crystal  symmetry  system  functional  remark  result  measured
InGa2AlO6  R3  neutral In vacancy, 40-atom cell  HSEsol  -  computed largest Eg near the Fermi energy 3.228 eV; computed energy gap between occupied and unoccupied states 0.732 eV; total spin magnetic moment of the cell 3 μ_B; maximum site-projected spin moment 0.587 μ_B  -
triclinic HfPbSi4N8  P1, #1  -  GFN1-xTB (tight binding)  -  incompressibility 152 GPa  -
rhombohedral ordered Ga0.5Al1.5O3  R3, #146  aluminum-site zinc (site 1 of 3), site fraction 1/12  PBE+D3(BJ)  -  computed largest Eg near the Fermi energy 4.419 eV; computed energy gap between occupied and unoccupied states 0.000 eV  Ga0.5Al1.5O3 (alloy, R-3c): band gap = 7.88 eV (film, XPS energy-loss onset)
cubic BaSrTi2O6  Fm-3m, #225  -  DFT-LDA  -  V/N 12 Å^3/atom  -
trigonal ordered Ge0.5625Si0.4375  P3m1, #156  -  DFT-LDA  doubtful: the k-points may have missed a band edge, or a crossing of bands  computed largest Eg near the Fermi energy 0.208 eV; computed energy gap between occupied and unoccupied states 0.208 eV  -
orthorhombic W2FeB2(100) surface  Immm, #71  11.1-Å-thick slab  DFT (PBEsol)  doubtful  electron work function 4.7 eV  -
orthorhombic ordered Ge0.5Si0.5O2(100) surface  Cmmm, #65  9.2-Å-thick slab  DFT (r2SCAN)  -  average nearest-neighbour interatomic distance 1.763 angstrom; film thickness measured between the outermost atomic centers 8.536 angstrom; minimum distance between any two atoms 1.686 angstrom  -
tetragonal RuNi  P4/mmm, #123  -  DFT (PBE)  -  electronic density of states near the Fermi level (within about 0.2 eV) 1.419 states/eV per atom; mean Fermi velocity ⟨vF⟩ 3.603 10⁵ m/s  -
monoclinic MoSeS  C2/m, #12  two-dimensional (2D) nanosheet, 2L  r²SCAN+D3(BJ)  -  average nearest-neighbour interatomic distance 2.441 angstrom; thickness excluding van der Waals radii 9.853 angstrom; average spacing between adjacent layers 6.434 angstrom  -
WMoN2  P3m1  neutral N vacancy (site 4 of 4), under -2% of biaxial strain in the (0001) plane, 32-atom cell, from the pure elements  DFT (PBE)  -  ΔEf 0.9 eV  -
monoclinic Al2Cu(001) surface  P2/m, #10  13.1-Å-thick slab  MACE-MPA-0 (machine-learned potential)  -  surface energy γ 0.9 J/m^2  -
rhombohedral ordered Sn0.25Si0.25Ge0.5  R3m, #160  -  DFT-LDA  doubtful  electronic density of states near the Fermi level (within about 0.2 eV) 0.055 states/eV per atom  -
cubic SrTiO3  -  -  PET-MAD-S 1.6 (machine-learned potential)  -  V/N 12 Å^3/atom  volume = 11.85 Å³/atom (diffraction)
rock-salt RbH(110) surface  -  12.6-Å-thick slab  DFT (PBE)  -  computed Eg (direct) 2.672 eV  bulk RbH (Fm-3m): optical gap = 4.91 eV (at an unstated temperature, by optical transmission)
CdPt3  Pm-3m  (111) surface, 4.6 Å film  DFT (PBEsol)  -  electron work function 5.1 eV  -
antifluorite Li2O  -  -  PBE+D3(BJ)  -  computed Eg (direct) 5.432 eV  -
rhombohedral InGa2Al2Sb5  R3m, #160  -  DFT (PBEsol)  -  unit-cell parameter a 4.395 angstrom; c-axis lattice parameter 53.76 angstrom; mass density 5.080 g cm⁻³; average nearest-neighbour interatomic distance 2.668 angstrom; minimum distance between any two atoms 2.640 angstrom  -
monoclinic ordered HfS1.5Se0.5  Cm, #8  two-dimensional (2D) nanosheet, 2L  PBE+D3(BJ)  -  E_vac − E_CBM 5.2 eV  -
WMoO6  Pmc21  sheet, 1 layer  DFT (PBE)  doubtful  E_vac − E_CBM 6.9 eV  -
rhombohedral LiAlS2  R3m, #160  -  DFT (PBE)  -  V/N 20 Å^3/atom  -
trigonal Al5GaN6  P31m, #157  -  SevenNet-l3i5+D3(BJ) (machine-learned potential)  -  modulus of rigidity (Hill average) 112.2 GPa; Hill-averaged Young's modulus 283.7 GPa; elastic constant C11 363.9 GPa; elastic constant C12 142.4 GPa; elastic constant C13 106.5 GPa; elastic constant C33 364.2 GPa  -
Sc7InN8  C2/m  Y substituting for Sc (site 4 of 4), 1 in 21  DFT (PBE)  -  unit-cell parameter a 10.65 angstrom; lattice parameter b 3.225 angstrom; c-axis lattice parameter 11.17 angstrom; ⟨dNN⟩ (dopant site, 6-fold coordination) 2.337 angstrom; relative change in volume per atom 1.247 %  -
wulfenite (PbMoO4)  -  (001)-oriented surface, 6.2-Å-thick slab  DFT (PBE)  -  average nearest-neighbour interatomic distance 1.899 angstrom; film thickness measured between the outermost atomic centers 4.811 angstrom; minimum distance between any two atoms 1.738 angstrom  -
monoclinic ordered W0.5Mo0.5S2  Pm, #6  two-dimensional (2D) nanosheet, 1-layer  optB88-vdW  -  ionization potential 6.0 eV  -